Crystal; Symmetry; Case; Theory; Remark; Mean atomic volume [A^3/atom]; experimental value
tetragonal Co₄Ni₅; I4/mmm; -; SevenNet-0 (machine-learned potential); -; 10.9; -
monoclinic C₅FeO₅; C2/c; -; r2SCAN+D3(BJ); -; 15.0; volume = 16.01 Å³/atom (diffraction)
Ga3BP4; I-42m; -; r2SCAN; -; 17.8; -
cubic InNTi₃; Pm3̄m; -; r2SCAN; -; 14.7; -
monoclinic N₄Nb₃Ta; P2₁/m; -; PBEsol; -; 10.6; -
orthorhombic HfO₅Y₂; Cmcm; under biaxial strain of -1.2% in the (001) plane; PBEsol; -; 15.0; -
monoclinic GeMo₃Si₅; C2; -; PET-MAD-S 1.6 (machine-learned potential); -; 13.5; -
tetragonal PbTa₈; I4/mmm; -; HISS; -; 18.6; -
IrRh5Al8; P2/m; -1.5% biaxial strain in the (001) plane; PBEsol; -; 14.4; -
trigonal Mg₅Se₃Te₃Zn; P3m1; -; r2SCAN; -; 29.0; -
monoclinic CrO₁₂W₃; Cm; at 15 GPa; r2SCAN; -; 12.7; -
orthorhombic Co₃Si; Cmcm; -; SOGGA11; -; 11.2; -
hexagonal HfZr; P6̄m2; under biaxial strain of +3% in the (0001) plane; LDA; -; 22.1; -
hexagonal CeCu₂LaSi₂; P6̄m2; -; r2SCAN; doubtful; 21.0; -
orthorhombic BaIrK₂O₅; Immm; at 6 GPa; PBEsol; -; 14.6; -
YGaSnSi; P4/mmm; +1% biaxial strain in the (110) plane; r2SCAN+D3(BJ)-ATM; -; 21.1; -
orthorhombic CdS₂Se₂Zn₃; Pmm2; -; r2SCAN; -; 22.5; -
L12 Ni₃Pt; Pm3̄m; under biaxial strain of +2% in the (111) plane; MACE-MPA-0 (machine-learned potential); -; 12.5; -
monoclinic Br₄NbOTl; C2; under biaxial strain of -0.8% in the (010) plane; r2SCAN+rVV10; -; 26.7; -
rhombohedral GeMgO₃; R32; -; rigid-ion Morse (force field); -; 9.8; GeMgO3 (C2/c): volume = 10.88 Å³/atom (293 K, diffraction)
trigonal Co₇CuNbTa₃; P3m1; -; PET-OMat-S (machine-learned potential); -; 12.8; -
trigonal Pt₂Se₅Te₃V₂; P3m1; -; rev-vdW-DF2; -; 22.5; -
tetragonal BaIrPb; P4/nmm; -; PET-MAD-S 1.6 (machine-learned potential); -; 30.0; -
monoclinic MgMn₂O₃; C2/m; -; PBEsol; -; 10.2; -